{"compound": "Cd3TeS2", "space_group": "Fdd2", "method": "r²SCAN+rVV10", "number of 4d electrons per cadmium atom in filled states": 10, "centroid of the occupied Cd 4d PDOS (E_VBM = 0) [eV]": -7.99, "number of 5s electrons per tellurium atom in filled states": 1.9, "centroid of the occupied Te 5s PDOS (E_VBM = 0) [eV]": -10.49, "number of 5p electrons per tellurium atom in filled states": 5.1, "centroid of the occupied Te 5p PDOS (E_VBM = 0) [eV]": -1.62}
{"compound": "YPt4Al", "space_group": "Cmmm", "method": "DFT-r2SCAN", "bare Drude plasma energy [eV]": 4.76, "unscreened plasma energy (minimum over polarisation directions) [eV]": 4.20, "plasmonic figure of merit −ε′/ε″ at 633 nm": 0.26, "absorptance averaged over the solar spectrum in the opaque limit [%]": 36, "visible transmittance T_vis at a film thickness of 10 nm [%]": 24, "width of the energy range where the principal components of Re ε differ in sign [eV]": 0.00}
{"compound": "HgS", "space_group": "I-43m, cubic", "method": "r²SCAN+rVV10", "energy above the convex hull [meV per atom]": 194, "crystal binding energy relative to isolated atoms [eV atom⁻¹]": 1.96, "theoretical density [g/cm³]": 5.94, "spin-orbit-corrected formation energy per atom [eV atom⁻¹]": -0.056, "experiment": "HgS (phase not stated): cohesive energy = 398.3 kJ/mol (enthalpy of atomisation at 298 K), density = 7.73 g/cm³; HgS (red, P3121): formation enthalpy = -13.9 kcal/mol (298 K)"}
{"compound": "Ba3Ta2MoO9", "space_group": "P-3m1, trigonal", "method": "DFT-HSE06", "largest sphere-integrated Mo moment magnitude [Bohr magnetons]": 1.47, "largest sphere-integrated Ta moment magnitude [Bohr magnetons]": 0.10}
{"compound": "NiTiO3", "space_group": "P1, triclinic", "method": "r²SCAN+U", "V/N [Å³ per atom]": 10, "experiment": "NiTiO3 (R-3): volume = 10.08 Å³/atom (diffraction)"}
{"compound": "Pd5Ag4", "space_group": "I4/mmm", "method": "DFT-r2SCAN", "elastic stiffness C11 [GPa]": 226, "elastic stiffness C12 [GPa]": 80.4, "elastic stiffness C13 [GPa]": 126, "elastic stiffness C33 [GPa]": 177, "elastic stiffness C44 [GPa]": 68.3, "elastic stiffness C66 [GPa]": 24.3}
{"compound": "La2CoPdO6", "space_group": "P2_1/c, monoclinic", "method": "DFT-HSE06", "theoretical E_gap [eV]": 2.3}
{"compound": "LiAlGe", "space_group": "F-43m, cubic", "method": "DFT-r2SCAN", "number of 3p electrons per aluminum atom in filled states": 2.0, "centroid of the occupied Al 3p PDOS (E_VBM = 0) [eV]": -4.11, "number of 4s electrons per germanium atom in filled states": 1.3, "centroid of the occupied Ge 4s PDOS (E_VBM = 0) [eV]": -9.22, "number of 4p electrons per germanium atom in filled states": 3.5, "centroid of the occupied Ge 4p PDOS (E_VBM = 0) [eV]": -3.04}
{"compound": "Cs2SrBr3Cl", "space_group": "Immm, orthorhombic", "method": "r²SCAN+rVV10", "energy offset between the first and second valence bands [eV]": 0.00}
{"compound": "VFeZn", "space_group": "P3m1, trigonal", "method": "DFT-r2SCAN", "bare Drude plasma energy [eV]": 3.98, "unscreened plasma energy (minimum over polarisation directions) [eV]": 3.63, "lowest volume plasmon energy E_p [eV]": 15.96, "absorptance averaged over the solar spectrum in the opaque limit [%]": 42, "visible transmittance T_vis at a film thickness of 10 nm [%]": 17, "width of the energy range where the principal components of Re ε differ in sign [eV]": 0.00}
{"compound": "Ca2LaGaN", "space_group": "P4/mmm, tetragonal", "method": "DFT-r2SCAN", "average Bader volume of Ca [Å³]": 15.0, "average Bader volume of La [Å³]": 25.0, "average Bader volume of Ga [Å³]": 46.1, "average Bader volume of N [Å³]": 18.1}
{"compound": "In3Te3I", "space_group": "Pnma, orthorhombic", "method": "r²SCAN+rVV10", "mean atoms-in-molecules (AIM) charge on In [e]": 0.67, "mean atoms-in-molecules (AIM) charge on Te [e]": -0.51, "mean atoms-in-molecules (AIM) charge on I [e]": -0.47}
{"compound": "Ca4CuZn", "space_group": "P4/mmm", "method": "DFT-r2SCAN", "ρλ figure of merit along the worst transport axis [×10⁻¹⁶ Ω m²]": 15.9, "current spin polarisation P [%]": -4}
{"compound": "skutterudite Sn3Ir2S3", "space_group": "R-3, rhombohedral", "method": "DFT-r2SCAN", "density of states effective mass for electrons [m_0]": 3.2, "effective density of states in the conduction band at room temperature [cm^-3]": 1.5e+20, "splitting between the lowest and second-lowest conduction bands [eV]": 0.00, "effective hole mass [m_0]": 0.19, "density of states effective mass of holes [m_0]": 0.18, "VB effective density of states at room temperature [cm^-3]": 1.9e+18}
{"compound": "Ba2Ag3Zn", "space_group": "Fmmm, orthorhombic", "method": "DFT-r2SCAN", "average Bader volume of Ba [Å³]": 29.4, "average Bader volume of Ag [Å³]": 30.8, "average Bader volume of Zn [Å³]": 25.4}
{"compound": "ScF3", "space_group": "R-3c, rhombohedral", "method": "r²SCAN + spin-orbit coupling", "VB spin splitting [meV]": 0.00, "k-linear spin-splitting coefficient of the valence band [eV Å]": 0.00, "CB spin splitting [meV]": 0.00, "linear spin-splitting coefficient of the conduction band [eV Å]": 0.00}